[PBEsol] LaRuGeSi2 (I4mm): DOS near EF (about ±0.4 eV) = 0.371 states/eV per atom
[r2SCAN+D3(BJ)-ATM] CrVO4-type PVO4, neutral antisite phosphorus on the vanadium sublattice, supercell size: 36 atoms (remark: not the ground state): total spin magnetic moment of the cell = 10 μ_B, maximum site-projected spin moment = 1.662 μ_B
[PBE0] fergusonite LaNbO4 (C2/c), substitutional phosphorus impurity at the oxygen site (site 2 of 2), on 1 of 16 sublattice sites (remark: doubtful): calculated widest band gap in the vicinity of the Fermi level = 2.326 eV; vs experiment: LaNbO4 (C2/c): optical gap = 4.35 eV (from a fit that allows for excitons, at an unstated temperature, by diffuse reflectance, on a powder)
[PBEsol+DMFT] TiWCo4 (P-6m2), Sc substituting for Ti, 1 in 6: largest long-lived d-shell local moment in the paramagnetic state = 0.405 μ_B, instantaneous d-shell moment (maximum over sites) = 1.617 μ_B
[PET-OMat-S (machine-learned potential)] Ti3Ru8Al5 (I4mm), neutral vacant aluminum site (site 5 of 5), 32-atom cell, μi = μi(pure element): formation energy = 4.35 eV
[r²SCAN] ZrGeO4 (P21/c): calculated electronic band gap = 3.17 eV
[PET-OMAD-S (machine-learned potential)] ordered ZnSe0.5Te0.5 (R3m), neutral antisite tellurium on the zinc sublattice (next to 1 Se and 3 Te), 28-atom cell, μi = μi(pure element): formation energy = 2.99 eV
[r2SCAN+D3(BJ)-ATM] Hf2TiSiO8 (I-4m2): calculated widest band gap in the vicinity of the Fermi level = 4.236 eV, calculated energy of the lowest unoccupied state relative to the highest occupied state = 4.236 eV
[MS-PBEl] Mg2LaSnGe (I4mm), (100) facet, 13.2 Å slab: DOS near EF (about ±0.2 eV) = 0.623 states/eV per atom
[HSE06] HfGeSe4 (I41/a): calculated electronic band gap = 0.00 eV
[PBEsol] Ru2PtAl3, (101) film, approximately 11 Å thick, {310} in cubic notation, with silicon replacing the outermost aluminum: DOS near EF (about ±0.2 eV) = 0.530 states/eV per atom
[r2SCAN+D3(BJ)] ordered In0.25Ga0.75Te0.25Se0.75 (P3m1), substitutional iodine impurity at the selenium site (site 2 of 3), on 1 of 12 sublattice sites (remark: doubtful): substitution energy E_sub = 1.32 eV
[r²SCAN] PdPtNi2GeTi (P4mm): average volume per atom = 14.0 A^3/atom
[r²SCAN] BaPtPdIn2 (P4/nmm), neutral Ba interstitial, 30-atom cell: DOS near EF (about ±0.4 eV) = 0.494 states/eV per atom
[r2SCAN+rVV10] CuGaOS (P21/c), (001) facet, 14.7 Å slab: γ_surf = 0.85 J m⁻²
[SCAN] Pb5CdS6 (C2/m) (remark: doubtful): average electron effective mass = 0.22 m_0